Computed values

Crystal & Space group & Case & Theory & Remark & Result & expt. \\
\hline
La$_{3}$Ni & Pnma & (0 0 1) slab, no spin & r2SCAN+rVV10 & - & specific surface energy 1.0 J/m2 & - \\
BZO (BaZrO$_{3}$) & R$\bar{3}$ & neutral oxygen vacancy & r²SCAN & - & total magnetic moment difference (cell with one vacancy minus perfect cell) 0.00 Bohr magnetons & - \\
Heusler Co$_{2}$FeGe & - & double counting: fixed, kelvin: 600 & r2SCAN+DMFT at 600 K with a fixed double counting & - & magnetic-ion share of the DMFT DOS at the gap edge where that share is smaller (0 if gapless or if a wide band sets the gap) 0.00 % & - \\
Al$_{2}$Pd$_{5}$Si & Pbam & - & DFT-LDA & - & E$_{f}$ -0.8 eV/atom & - \\
Hf$_{3}$NV$_{3}$ & Fd$\bar{3}$m & (3 3 1) slab & r2SCAN+rVV10 & - & specific surface energy 2.6 J/m2 & - \\
titanium(II) selenide (TiSe) & P6$_{3}$/mmc & - & DFT-LDA & - & D$_{calc}$ 6.56 g/cm³; energy above the lowest-energy combination of other phases 48 meV per atom; DOS(E$_{F}$) 0.63 per eV per atom & - \\
C$_{8}$FeN$_{32}$Si$_{15}$ & P1 & - & r²SCAN & - & computed energy gap 0.3 eV & - \\
Al$_{2}$GaP$_{3}$ & Pmn2$_{1}$ & - & TASK & - & computed TASK lowest direct band gap minus fundamental band gap 0.00 eV & - \\
HgSe$_{4}$Zn$_{3}$ & Pmn2$_{1}$ & lithium-for-zinc substitution & a hydrogen-like model (on r2SCAN+rVV10's band mass) & a hydrogen-like estimate & E$_{A}$ − E$_{V}$ 0.06 eV; energy separation between the deepest defect level and the nearest band edge 0.06 eV & - \\
rock-salt nickel monoxide & - & - & HSE & - & computed E$_{g}$ (direct) 5.02 eV & NiO (R-3m): band gap 3.5 eV (4 K, optical reflectivity) \\
F$_{2}$NaNbO$_{2}$ & P2$_{1}$/c & - & r2SCAN+rVV10 & - & computed energy gap 4.0 eV & - \\
NbPdTe5 & Cmcm & - & r2SCAN+rVV10 & - & total magnetic moment per atom 0.0 μB per atom & - \\
Ba$_{2}$O$_{6}$TaYb & Fm$\bar{3}$m & (3 1 1) slab & r2SCAN+rVV10 & may be polar & specific surface energy 1.6 J/m2 & - \\
Al$_{3}$NiOs$_{2}$ & Cmmm & reactions: hydrogen, pH: 0 & RPBE & - & U$_{L}$(HER) from RPBE -0.38 V; ΔG_H* (RPBE) -0.38 eV & - \\
Hf2BBi & P63/mmc & interstitial N & r²SCAN & - & E$_{bind}$ (single N interstitial) 0.96 eV; relaxation volume Ω$_{rel}$ of an interstitial nitrogen atom 8.9 Å^3; change in total magnetic moment of the cell on adding one N atom 0.00 Bohr magnetons & - \\
farringtonite tribasic magnesium phosphate & - & - & r²SCAN & - & D$_{calc}$ 2.77 g/cm³; energy above the lowest-energy combination of other phases -53 meV per atom; cohesion energy 5.51 eV/atom & density 2.74 g/cm³ (farringtonite, measured specific gravity) \\